Crystal, Space group, Case, lab value, Method, Computed band gap E_g [eV]
ScCuOTe, Pmm2, (001)-plane biaxial strain: +3%, -, DFT-HSE06, 0.52
WTiO4, Pmn21, under 2 GPa pressure, -, vdW-DF-cx, 0.00
ordered W0.2Mo0.8, I4/m, -, -, DFT-r2SCAN, 0.00
MnFePt2Ni4, Pmm2, -, -, DFT-PBE, 0.00
La2TiFeO6, P4/mmm, -, -, SCAN, 0.00
ordered Sn0.75Ge0.25O2, C2/m, (010)-plane biaxial strain: +4.5%, -, r2SCAN+rVV10, 1.30
RbBiO3, Pm-3m, -, -, DFT-r2SCAN, 0.00
delafossite CuRhO2, R-3m, +0.75% shear strain between [0001] and [1-100], "unstrained CuRhO2 (3-layer polytype, R-3m): band gap 1.9 eV (powder, absorption edge in diffuse reflectance)", DFT-PBEsol, 0.65
In4ScAlAs5N, P3m1, -, -, DFT (LDA), 0.00
NiSnO2Cl2, -, atomically thin sheet, -, HSEsol, 1.72
Li2NbOsO6, R3, (0001)-plane biaxial strain: -1.6%, -, DFT-r2SCAN, 0.25
B2 CoAl, -, -, "band gap 0 eV (metallic, no gap)", AM05, 0.00
CsAuBr2Cl, Cm, +1% biaxial strain in the (100) plane, -, HSE06@PBE, 0.77
Fe3Pt2, P4/mmm, without spin polarization, -, DFT (LDA), 0.00
Ge8S3Se4Te, Pm, -, -, PBE0@PBE, 1.63
Hf4Ni7Ge6, Im-3m, (001)-plane biaxial strain: +1.5%, -, DFT-r2SCAN, 0.00
B12PbSn, P4/mmm, -, -, DFT-HSE06, 1.33
HfS2, P-3m1, lattice parameters set to HfSe2 values, "unstrained HfS2 (1T octahedral layered, P-3m1): band gap 1.96 eV", DFT-HSE06, 2.13
HfVPtSe6, P3m1, "under biaxial strain of +2% in the (11-20) plane, other dimensions fixed", -, PBE+D3(BJ), 0.00
ZrSSe, P-3m1, -, "band gap 1.46 eV (single crystal, n-type, approximate)", DFT-HSE06, 0.93
LaGaO3, Pm-3m, -, "LaGaO3 (orthorhombic perovskite, Pnma): band gap 4.4 eV", DFT-PBEsol, 3.36
ordered SnS0.25Se0.75, Pm, "[001] axis strained by +2%, remaining dimensions unchanged", "unstrained SnS0.25Se0.75 (alloy, Pnma): band gap 0.94 eV (300 K)", HSEsol, 1.08
WSSe, P-6m2, at 1.5 GPa, "WSSe (P3m1): optical gap 1.89 eV (film, 1 layer, 4 K, reflectance contrast and photoluminescence)", optB88-vdW, 0.56
SnSiTe, P4/nmm, (001)-plane biaxial strain: +2.4%, -, rev-vdW-DF2, 0.00